Computed values

crystal & symmetry & system & theory & remark & result & experiment \\
\hline
zinc blende gallium(III) arsenide & - & - & DFT (r2SCAN) & - & volume 22.7 Å³/atom & volume = 22.59 Å³/atom (diffraction) \\
MgHgTe2 & P3m1 & - & DFT (PBEsol) & doubtful: the gap is so narrow that the bands may be inverted & hole mass (harmonic mean over directions) 0.109 m_e & - \\
InSbSeTe$_{2}$ & - & freestanding sheet, two layers, turned 180°, Te over Se & PBE+D3(BJ) & - & binding energy of the two layers 0.393 J/m² & - \\
InGaSe$_{2}$ & - & freestanding sheet, two layers, turned 180°, Se over In & PBE+D3(BJ) & doubtful & ionization energy 5.77 eV & - \\
Ag$_{2}$InSn & P2/c, #13 & 4 + 4 superlattice & DFT (PBE) & - & density of states within about 0.4 eV of the Fermi level 0.333 states/eV per atom & - \\
LaYO3 & P-3m1 & 2 + 2 superlattice & DFT (PBEsol) & - & volume 14.6 Å³/atom & - \\
CoPdNi$_{2}$ & P2/m, #10 & - & DFT (PBEsol) & - & volume 11.6 Å³/atom & - \\
Mg$_{2}$TeSe & P4/nmm, #129 & 4 + 4 superlattice & DFT (PBEsol) & - & formation energy -1.06 eV/atom & - \\
Ti$_{4}$Si$_{3}$Ge & Pmmm, #47 & - & MS2 & - & calculated band gap 0.00 eV & - \\
NaTaO3 & Amm2 & - & DFT (r2SCAN) & - & volume 12.3 Å³/atom & NaTaO3 (Pnma): volume = 12.54 Å³/atom (diffraction) \\
WAs & P6$_{3}$mc, #186 & - & DFT (r2SCAN) & doubtful: it includes the strain energy of another functional's geometry & formation energy 0.50 eV/atom & - \\
boron phosphide (BP) & - & freestanding sheet, two layers, turned 180°, B over B & r2SCAN+rVV10 & - & ionization energy 5.33 eV & - \\
InBiPBr & - & sheet, two layers, turned 180°, Bi over Br & PBE+D3(BJ) & - & binding energy of the two layers 0.297 J/m² & - \\
Ni6FePt & R-3m & 2 + 2 superlattice & PET-OMat-S (machine-learned potential) & - & volume 11.6 Å³/atom & - \\
Ge$_{3}$Sn & P3m1, #156 & - & rVV10 & doubtful: it includes the strain energy of another functional's geometry & formation energy 0.08 eV/atom & - \\
InAl$_{3}$As$_{2}$P$_{2}$ & Amm2, #38 & 3 + 3 superlattice & DFT (r2SCAN) & - & volume 22.9 Å³/atom & - \\